First-principles data

ScCo2Sn in Fm-3m, at 10 GPa | DFT (LDA) | DOS within ~0.2 eV of EF 0.534 states/eV per atom | average Fermi velocity 3.242 10⁵ m/s | spin polarization around the Fermi energy 35.41 % | largest single-site spin moment (m_max) 0.547 Bohr magnetons [experiment: ScCo2Sn (Fm-3m) at ambient pressure: ordered moment 0.55 μB (for Co, magnetization at 5 K)]
BaF2 in P63/mmc | DFT-PBEsol | ΔHf -3.81 eV atom⁻¹ [experiment: BaF2 (Fm-3m): formation enthalpy -1207.1 kJ/mol (298 K)]
BaCuSn in P6_3/mmc | MS-PBEl (remark: doubtful: it includes the strain energy of another functional's geometry) | ΔHf -0.39 eV atom⁻¹
HgAlSF in P3m1 | HSE06+D3 | atomic volume 24.4 Å^3/atom
Cs2MoOF5 in I4mm, -2.4% biaxial strain parallel to (001) | DFT-HSE06 | largest single-site spin moment (m_max) 0.534 Bohr magnetons | elastic strain energy 1.748 meV per atom | ⟨σ∥⟩ (tension positive) -0.537 GPa
Lu2BiPO8 in C2 | SevenNet-0 (machine-learned potential) | bulk modulus 138 GPa
HfPtSSe3 in P3m1 | r²SCAN+D3(BJ) | crystallographic density Dx 7.773 g cm⁻³ | average nearest-neighbor distance ⟨dNN⟩ 2.545 Å | a 3.694 Å | c-axis lattice parameter 11.62 Å | average nearest-neighbor distance at the 6-coordinate Hf site 2.605 Å
BAl3P3As in Pm | DFT-r2SCAN | directionally averaged hole effective mass (harmonic mean) 0.372 m_e
CoPb2 in I4/mcm | DFT (LDA) | DOS within ~0.4 eV of EF 0.837 states/eV per atom | Voigt–Reuss–Hill shear modulus 40.46 GPa | Hill-averaged Young's modulus 106.5 GPa | elastic stiffness c11 175.4 GPa | elastic stiffness c12 52.32 GPa | elastic stiffness c13 62.90 GPa
Zn3MoN4 in Pmn2_1 | PBEsol+DMFT | largest screened d-shell local moment in the paramagnetic phase 0.051 Bohr magnetons | instantaneous d-shell moment (maximum over sites) 1.652 Bohr magnetons
BSiSbN4 in R3 | r²SCAN+rVV10 | directionally averaged hole effective mass (harmonic mean) 1.543 m_e
orthorhombic LaYO3 in Pnma, -2.4% biaxial strain in the (001) plane | DFT-PBEsol | theoretical band-gap energy 4.33 eV
Zn2CdHgS3Se in Amm2 | Stillinger-Weber (force field) | atomic volume 23.1 Å^3/atom
InCdF3 in Pm-3m | DFT-PBEsol | ΔHf -1.87 eV atom⁻¹
NbMo2Pt in Ama2 | OFR2 | DOS within ~0.2 eV of EF 1.169 states/eV per atom
MgTaAu2 in I4/mmm, keeping the MgTaIr2 lattice | DFT-r2SCAN | basal-plane resistivity scaling figure of merit (ρ0λ) 9.468 10⁻¹⁶ Ω m² | out-of-plane (c-axis) ρλ product 14.45 10⁻¹⁶ Ω m²
ScTlSnBr6 in P312, uniaxial strain ε = +1.5% along [1-100] | DFT-PBEsol | elastic strain energy 0.273 meV per atom | longitudinal stress in uniaxial tension (+) or compression (−) 0.173 GPa
CsRb2InI6 in R3 | rev-vdW-DF2 | effective mass of electrons 0.69 m_e
Ca2Al2Se5 in P-3m1, +0.5% biaxial strain in the (0001) plane | rMS-RPBEl | theoretical band-gap energy 1.30 eV
BaAuAgSnGe in C2 | HISS+SOC (remark: doubtful: the cell and its end members may not have kept one structure) | ΔE_mix vs. I-4m2 BaAuAgGe2 and I-4m2 BaAuAgSn2 8.918 meV per atom
Y6AlGaN2 in Fm-3m | DFT (LDA) | atomic volume 20.3 Å^3/atom
YCo4Ga in F-43m, uniaxial strain ε = -1% along [001] | rMS-RPBEl | atomic volume 13.7 Å^3/atom
Na3TeF in Pm-3m | DFT-r2SCAN (remark: without LO-TO splitting) | highest phonon wavenumber at q = 0 (without LO–TO splitting) 244 1/cm
Cd2Si2PSbAs2 in C2, uniaxial strain ε = +1% along [010] | r²SCAN+D4+SOC | atomic volume 24.5 Å^3/atom
Ag2ZrP2 in P-3m1 | MS2 | DOS within ~0.2 eV of EF 0.093 states/eV per atom
AgAlSnS4 in I-4 | DFT-r2SCAN | n∞ (orientational average) 2.372 | signed birefringence (nε − nω) -0.039
V2TiWS8 in Pmm2 | DFT-PBEsol (remark: doubtful: it includes the strain energy of another functional's geometry) | ΔHf -1.04 eV atom⁻¹
β-PbO in Pbcm | rVV10 | a 5.917 Å | cell length b 5.565 Å | c-axis lattice parameter 4.851 Å | crystallographic density Dx 9.280 g cm⁻³ | average nearest-neighbor distance ⟨dNN⟩ 2.284 Å | mean bond length at the O site for 4-fold coordination 2.409 Å [experiment: a = 5.876 Å (diffraction, on the paper's own axes), density 9.66 g/cm³ (yellow)]
Sr2MgS3 in P-3m1 | DFT (LDA) | directionally averaged hole effective mass (harmonic mean) 0.484 m_e
Cd3ZnSe3Te in Cm, uniaxial strain ε = +0.75% along [100] | Stillinger-Weber (force field) | elastic strain energy 0.363 meV per atom | longitudinal stress in uniaxial tension (+) or compression (−) 0.566 GPa
MgZnPbSnS4 in P2/m | DFT-PBEsol | lowest zone-centre optic mode frequency (negative when imaginary) 43.83 1/cm
B5N2P2As in I-4m2, -1% uniaxial strain along [001] | DFT-HSE06 | theoretical smallest direct gap 1.006 eV | elastic strain energy 1.206 meV per atom | longitudinal stress in uniaxial tension (+) or compression (−) -4.195 GPa